Calculated properties

Calculations on Au<sub>4</sub>SnSb [P4/mmm, No. 123] with HISS+SOC yield a DOS near E<sub>F</sub> (about ±0.2 eV) of 0.260 states/eV per atom.
With DFT-PBEsol, we obtain for Na<sub>3</sub>AuO [Pm-3m, No. 221] a bulk modulus of 34 GPa.
Calculations on VWRuC [P-6m2, No. 187] with hybrid DFT (HSE06) yield a calculated electronic band gap of 0.00 eV.
With SG4, we obtain for V<sub>2</sub>ZnN [P6<sub>3</sub>/mmc, No. 194] a DOS near E<sub>F</sub> (about ±0.2 eV) of 0.672 states/eV per atom.
Calculations on Mg<sub>2</sub>ScWO<sub>6</sub> [C2/m, No. 12] with hybrid DFT (HSE06) yield a calculated electronic band gap of 0.00 eV.
With MACE-MPA-0 (machine-learned potential), we obtain for ScRu<sub>2</sub>P<sub>2</sub> [I4/mmm, No. 139] a bulk modulus of 168 GPa.
Calculations on CaPdAu<sub>4</sub> [F-43m, No. 216] with DFT (r2SCAN) (remark: without LO-TO splitting) yield a top zone-centre optical mode of 228 cm^-1.
With SOGGA, we obtain for Fr<sub>2</sub>CdH<sub>4</sub> [I4/mmm, No. 139] a bulk modulus of 17 GPa.
Calculations on TiSnTe<sub>4</sub> [P3m1, No. 156] (ε<sub>biax</sub> = +1.5% in the (0001) plane, all other strains zero) with r2SCAN+rVV10 yield a lowest optical-branch frequency at the BZ center (negative for an imaginary mode) of 15.71 cm^-1.
With DFT-PBEsol, we obtain for Ba2LaRuO6 [P-1] (remark: not the ground state) a lowest optical-branch frequency at the BZ center (negative for an imaginary mode) of 52.95 cm^-1.
Calculations on O3-NaCoO2 [R-3m] with mBJ yield a hole conductivity effective mass (directional harmonic mean) of 4.029 mₑ.
Calculations on Zr<sub>6</sub>Al<sub>2</sub>GaC<sub>3</sub> [C2/m, No. 12] (ε<sub>biax</sub> = -3% in the (001) plane, all other strains zero) with PET-OMAD-S (machine-learned potential) yield a lowest optical-branch frequency at the BZ center (negative for an imaginary mode) of 102.2 cm^-1.
With DFT-PBEsol, we obtain for TiIrCu [Cmcm] (on the lattice of ZrIrCu) a lowest optical-branch frequency at the BZ center (negative for an imaginary mode) of 57.88 cm^-1.
With hybrid DFT (HSE06), we obtain for MnPtCoNi5 [P4/mmm] a DOS near E<sub>F</sub> (about ±0.2 eV) of 0.446 states/eV per atom, a spin polarization near E<sub>F</sub> of -65.69 % and a maximum atom-resolved spin moment of 4.000 μ_B.
With DFT-PBEsol, we obtain for Au2SnSSe2 [Cmc21] an average electron effective mass of 0.40 mₑ.
Calculations on InGa5As6 [P3m1] with DFT-PBEsol yield an elastic stiffness constant C<sub>44</sub> of 33.89 GPa, a Hill-averaged Poisson ratio of 0.255, an empirically predicted hardness H<sub>V</sub> of 5.714 GPa, a longitudinal wave speed c<sub>L</sub> in a polycrystal of 4.634 km s⁻¹, an isotropic aggregate V<sub>S</sub> of 2.658 km s⁻¹ and a θ<sub>D</sub>^el of 306.5 K.
Calculations on ZrTe<sub>2</sub>S<sub>6</sub> [C2/m, No. 12] ((001) biaxial strain, ε = -1%) with DFT (LDA) yield a calculated minimum direct energy gap of 0.948 eV.
Calculations on In7AlSb8 [F-43m] with GW (G0W0 from r2SCAN) yield a calculated electronic band gap of 0.56 eV.
With GFN1-xTB (tight binding), we obtain for ordered Sn<sub>0.125</sub>Ge<sub>0.25</sub>Si<sub>0.625</sub> [P3m1, No. 156] a volume of 23.5 Å³/atom.
Calculations on Zr2NbVW2 [C2/m] with DFT (r2SCAN) yield a volume of 18.4 Å³/atom.
With DFT-PBEsol, we obtain for Zr<sub>2</sub>W<sub>2</sub>C<sub>3</sub> [Imm2, No. 44] a DOS near E<sub>F</sub> (about ±0.2 eV) of 0.444 states/eV per atom, an arithmetic mean of the Voigt and Reuss shear moduli of 152.6 GPa, a VRH-averaged elastic modulus E of 383.0 GPa, a Hill-averaged Poisson ratio of 0.255, a longitudinal wave speed c<sub>L</sub> in a polycrystal of 6.494 km s⁻¹ and an isotropic aggregate V<sub>S</sub> of 3.725 km s⁻¹.
With PET-MAD-S 1.6 (machine-learned potential), we obtain for Mg<sub>2</sub>AuGaS<sub>4</sub> [I-42m, No. 121] a ΔE<sub>f</sub> of -1.07 eV atom⁻¹.
With WC, we obtain for Ag<sub>2</sub>In [Cm, No. 8] a calculated electronic band gap of 0.00 eV.
With GFN1-xTB (tight binding), we obtain for B<sub>2</sub>NP [P-4m2, No. 115] (ε<sub>biax</sub> = +2% in the (001) plane, all other strains zero) an elastic strain energy of 11.84 meV atom⁻¹ and an average in-plane stress (tensile positive) of 10.23 GPa.
With DFT (r2SCAN), we obtain for eta-Ti<sub>3</sub>N<sub>2</sub> a volumetric mass density of 4.997 g/cm3, a nearest-neighbor distance averaged over all atoms of 2.137 Å, a unit-cell edge length a of 2.938 Å, a unit-cell edge length c of 22.88 Å and an average Ti-site bond length (first coordination sphere) of 2.140 Å.
With hybrid DFT (HSE06), we obtain for c-ZrO<sub>2</sub> a volume of 10.9 Å³/atom. When ZrO2 (Fm-3m) is measured, the volume is 10.99 Å³/atom (diffraction).
Calculations on BaAg<sub>2</sub>SnS<sub>4</sub> [I222, No. 23] (under uniaxial strain of -3.6% in the [010] direction) with DFT-PBEsol yield a volume of 24.0 Å³/atom. Experiment gives unstrained BaAg2SnS4 (I222) a volume of 24.78 Å³/atom (diffraction).
Calculations on Sn<sub>3</sub>Ge<sub>8</sub>Pb [P3m1, No. 156] with optPBE-vdW yield a volume of 28.8 Å³/atom.
With PET-OMat-S (machine-learned potential), we obtain for ordered HgS<sub>0.25</sub>Se<sub>0.5</sub>Te<sub>0.25</sub> [R3m, No. 160] (remark: without LO-TO splitting) a top zone-centre optical mode of 224 cm^-1.
Calculations on HfSn<sub>4</sub>S<sub>10</sub> [C2/m, No. 12] with rVV10 yield a lowest optical-branch frequency at the BZ center (negative for an imaginary mode) of 35.76 cm^-1.
With WC, we obtain for Y<sub>2</sub>AsN [P4/mmm, No. 123] a calculated electronic band gap of 0.00 eV.
With DFT (r2SCAN), we obtain for BaTiP<sub>2</sub>O<sub>8</sub> [P-3m1, No. 164] a ΔE<sub>f</sub> of -2.95 eV atom⁻¹.